Compound	Symmetry	System	Theory	Remark	Valence band maximum below the vacuum level [eV]	measured
NaLaTe2	R-3m	(10-10) surface, 4.0 Å film	HSE06@PBE	-	4.78	-
CuPt-ordered GaP₀.₅As₀.₅	-	(11-20) surface, 5.9-Å-thick slab	PBE0@PBE	-	5.89	-
rock salt lithium bromide	-	(001) surface, 16.5-Å-thick slab	HSE06@PBE	-	7.39	-
Cd₂PI	R3m, rhombohedral	(11-20) surface, 8.7-Å-thick slab	PBEsol	-	5.35	-
GaS	P-6m2	sheet, 4 layers	PBE+D3(BJ)	-	5.71	GaS (P63/mmc): ionisation energy = 6.5 eV (ultraviolet photoemission in ultrahigh vacuum)
2H-WTe2	P63/mmc	sheet, 2 layers	rSCAN	-	4.81	-
B3 titanium carbide	-	(110) surface, 8.3-Å-thick slab	HSE06	doubtful: the step to a band edge, which was taken from another method's bands, may not hold here	3.81	-
Mg2Zn3S5	R3m	(11-20) surface, 7.7 Å film	PBEsol	-	6.19	-
Cd₂AsBr	P3m1, trigonal	(11-20) surface, 9.0-Å-thick slab	PBEsol	-	5.17	-
o-hafnium oxide	Pca2₁, orthorhombic	(100) surface, 10.4-Å-thick slab	revTPSS	-	7.16	-
MoReS2Te2	Imm2	(110) surface, 10.2 Å film	rev-vdW-DF2	-	4.73	-
hexagonal gallium nitride	-	(10-10) surface, 11.2-Å-thick slab	LDA	-	6.04	GaN (P63mc): ionisation energy = 7.5 eV (p-type; sum of electron affinity and band gap)